| Formula | Space group | Case | Functional | Remark | Highest Γ-point phonon frequency [cm^-1] | expt. |
|---|---|---|---|---|---|---|
| trigonal CaZn$_{2}$P$_{2}$ | P$\bar{3}$m1 | +2% equibiaxial strain in (0001) | GGA-PBEsol | without LO-TO splitting | 292 | - |
| tetragonal aluminum phosphate | I$\bar{4}$ | under uniaxial strain of +1.2% in the [110] direction | GGA-PBEsol | without LO-TO splitting | 1097 | - |
| tetragonal ordered Mg$_{0.5}$Zn$_{0.5}$O | I$\bar{4}$2d | - | GGA-PBEsol | without LO-TO splitting | 546 | - |
| CdI2-type MgI2 | P-3m1 | - | r2SCAN+D3(BJ) | without LO-TO splitting | 265 | - |
| gallium telluride | - | 2D form, in-plane strain: +3%, biaxial | MACE-MPA-0+D3(BJ) (machine-learned potential) | without LO-TO splitting | 240 | - |
| tetragonal ordered Zn$_{0.5}$Hg$_{0.5}$S | P$\bar{4}$m2 | under uniaxial strain of +0.75% in the [100] direction | SevenNet-0 (machine-learned potential) | without LO-TO splitting | 274 | - |
| tetragonal ordered Hf$_{0.5}$Zr$_{0.5}$S$_{2}$ | P$\bar{4}$m2 | - | GGA-PBEsol | without LO-TO splitting | 381 | - |
| LiScN2Br2 | P21/c | - | PET-MAD-S 1.6 (machine-learned potential) | without LO-TO splitting | 1884 | - |
| cubic GdTiO$_{3}$ | Pm$\bar{3}$m | - | MACE-MPA-0 (machine-learned potential) | without LO-TO splitting | 614 | - |
| zinc-blende HgSe | F-43m | at 2 GPa | GGA-PBEsol | without LO-TO splitting | 136 | HgSe (F-43m) at ambient pressure: highest zone-centre phonon 133 cm⁻¹ (90 K, Raman scattering) |
| tetragonal lithium thiophosphate | I$\bar{4}$2m | at 5 gigapascals | GGA-PBEsol | without LO-TO splitting | 558 | - |
| Pb2SnTiO6 | I4/m | - | MACE-MPA-0 (machine-learned potential) | without LO-TO splitting | 714 | - |
| BP | P63mc | at 10 GPa | DFT-LDA | without LO-TO splitting | 857 | BP (zinc blende, F-43m) at ambient pressure: highest zone-centre phonon 794 cm⁻¹ (300 K, Raman scattering) |
| tetragonal CuZnO$_{2}$ | P$\bar{4}$m2 | - | DFT-LDA | without LO-TO splitting | 539 | - |
| monoclinic Ag1 Al1 As2 P2 | C2 | - | GGA-PBEsol | without LO-TO splitting | 394 | - |
| Sr2AsF | P4/mmm | -3% biaxial strain in the (001) plane, other dimensions held | SevenNet-l3i5 (machine-learned potential) | without LO-TO splitting | 265 | - |